formula & symmetry & system & functional & remark & result & experimental value \\
\hline
Cd$_{2}$ZnSSe$_{2}$ & I-4m2, no. 119 & - & DFT (PBE) & - & Debye temperature Θ$_{D}$ from the average sound velocity 218.9 K & - \\
HfZrVGeO$_{8}$ & I-4, no. 82 & - & DFT (PBEsol) & - & E$_{form}$ -2.85 eV/atom & - \\
Sc$_{2}$GaAlO$_{6}$ (scandium gallium aluminum oxide) & Cm, no. 8 & -0.75% uniaxial strain parallel to [100] & optB88-vdW & - & calculated band gap E$_{g}$ 2.87 eV & - \\
MnTe (manganese telluride) & Cmcm, no. 63 & (001) in-plane biaxial strain of +3% & DFT (PBEsol) & - & mean atomic volume 21.9 Å3/atom & unstrained MnTe (P63/mmc): volume 24.89 Å³/atom (diffraction) \\
CuRhO$_{2}$ (copper rhodium oxide) & R-3m, no. 166 & under 6 GPa & DFT (PBEsol) & doubtful & mean Fermi velocity ⟨v$_{F}$⟩ 3.417 10⁵ m/s & - \\
C54-TiSi$_{2}$ & - & - & DFT (PBEsol) & - & mean atomic volume 13.8 Å3/atom & volume 14.14 Å³/atom (diffraction) \\
Fe$_{3}$Pd$_{5}$ intermetallic & Pmm2, no. 25 & - & DFT (PBE) & - & mean atomic volume 14.3 Å3/atom & - \\
PdPb$_{2}$ intermetallic & I4/mcm, no. 140 & under 1 GPa & DFT (PBEsol) & - & volumetric strain -1.185 % & - \\
Sn4SiGe3 & P3m1 & +3% biaxial strain in the (0001) plane & GFN1-xTB (tight binding) & - & mean atomic volume 29.2 Å3/atom & - \\
Pd$_{5}$CoSi$_{2}$Ge & Pm, no. 6 & - & MACE-MPA-0 (machine-learned potential) & - & bulk modulus K 167 GPa & - \\
Ti$_{3}$C$_{2}$Sn MAX phase & - & - & DFT (PBE) & - & mean atomic volume 13.4 Å3/atom & - \\
Y$_{2}$Se$_{2}$HI & Pmm2, no. 25 & - & DFT (r2SCAN) & - & m$_{e}$* 0.37 m₀ & - \\
Ni$_{5}$Zn$_{2}$Al$_{3}$ intermetallic & P4/mmm, no. 123 & (100) in-plane biaxial strain of +2% & DFT (LDA) & - & average DOS within approximately ±0.2 eV of the Fermi level 0.473 states/eV per atom & - \\
CaCr$_{2}$PAs & I4mm, no. 107 & - & PW91 & - & magnetization M 0.51 μ_B/atom & - \\
Li$_{2}$IBr & P4/mmm, no. 123 & - & DFT (LDA) & doubtful & harmonic mean of the directional hole effective masses 0.919 m₀ & - \\
Ti$_{2}$IrPdSi$_{4}$ (titanium iridium palladium silicide) & Pm, no. 6 & (001) in-plane biaxial strain of -3% & MACE-MPA-0 (machine-learned potential) & - & mean atomic volume 14.0 Å3/atom & - \\